Calculated properties

Q: What does r2SCAN+D3(BJ) give for Hf₂ZrS₃Se₃ in P3m1 (under biaxial strain of +1.5% in the (0001) plane)?
A: The mean electron mass is 0.55 m_e.

Task: estimate the PET-OMat-S (machine-learned potential) result for a sheet of GaBCO.
Answer: lowest optical phonon at the zone centre (negative if imaginary) -59.56 cm⁻¹

Task: estimate the PET-MAD-S 1.6 (machine-learned potential) result for rock-salt AgF in Fm-3m.
Answer: volume 14.9 Å³/atom
When it is measured, the volume is 14.89 Å³/atom (diffraction).

Q: What does r2SCAN meta-GGA give for Cu₂PbGeS₄ in I4̄ (under biaxial strain of +1.2% in the (001) plane)?
A: The lowest optical phonon at the zone centre (negative if imaginary) is 41.01 cm⁻¹.

Task: estimate the DFT (PBE) result for Ba₂TiSnO₆ in P4/mmm (+4.5% strain along [110], no Poisson relaxation).
Answer: mean electron mass 0.28 m_e

Task: estimate the rev-vdW-DF2 result for InB₇P₈ in Pmm2.
Answer: volume 17.4 Å³/atom

Task: estimate the DFT (PBEsol) result for LaSi₂NbO₈ in I4̄m2 (under biaxial strain of +0.75% in the (001) plane).
Answer: computed band gap 2.28 eV

Q: What does DFT (PBE) give for an atomically thin sheet of TiSTe (in-plane strain: +1%, biaxial) (remark: doubtful)?
A: The work function is 5.00 eV.